Calculated properties

monoclinic Ni<sub>2</sub>Cl<sub>3</sub>Br in C2/m, nanosheet, 2 layers by rev-vdW-DF2 => net magnetic moment μ 0.67 μB/atom
(11-20) rhombohedral NiRuGe<sub>4</sub> surface in R-3m, 6.1 Å film by DFT-r2SCAN => work function 4.60 eV
(010) orthorhombic Zn<sub>2</sub>CdMgO<sub>4</sub> surface in Amm2, 8.0 Å film by DFT-PBE => work function 4.99 eV
Ti2CO2 in I-4m2, sheet, 1 layer by PBE+D3(BJ) => energy of cleavage 0.55 J/m²
trigonal Zn<sub>2</sub>Cd<sub>3</sub>MgS<sub>6</sub> in P3m1, neutral missing sulfur atom (v<sub>S</sub>) (site 1 of 6), 36-atom cell by DFT-PBE => calculated widest band gap in the vicinity of the Fermi level 1.302 eV, calculated ε(lowest unoccupied) − ε(highest occupied) 1.302 eV
(110) orthorhombic Al<sub>2</sub>CuIr surface in Cmme, 8.7 Å film by r2SCAN+SOC => calculated E<sub>g</sub> 0.00 eV
monoclinic ReWSe<sub>4</sub> in Cm, nanosheet, 2 layers by optB88-vdW => work function 4.26 eV
ε-GaTe in P-6m2, nanosheet, 2 layers by r2SCAN+D3(BJ) => calculated E<sub>g</sub> 1.30 eV; vs measured: GaTe (C2/m): band gap 1.67 eV (nanostructure, 4 layers, room-temperature photoluminescence peak)
monoclinic Ta<sub>2</sub>S<sub>5</sub> in C2/m by vdW-DF-cx => electronic DOS in a window of about ±0.4 eV centered on the Fermi energy 0.306 states/eV per atom
monoclinic Sn<sub>2</sub>HfSSe<sub>5</sub> in Cm by PET-OMat-S+D3(BJ) (machine-learned potential) => formation energy -0.69 eV per atom
trigonal La<sub>2</sub>O<sub>2</sub>Se in P-3m1, sulfur substitutional on selenium (S<sub>Se</sub>), 1 in 6 by WC (remark: doubtful: it includes the strain energy of another functional's geometry) => energy of substitution -0.47 eV
rhombohedral Si<sub>4</sub>Ge<sub>3</sub>C in R3m, antimony substitutional on silicon (Sb<sub>Si</sub>) (site 2 of 2), under +3% of biaxial strain in the (111) plane, 1 in 16 by DFT-PBEsol => electronic DOS in a window of about ±0.4 eV centered on the Fermi energy 0.150 states/eV per atom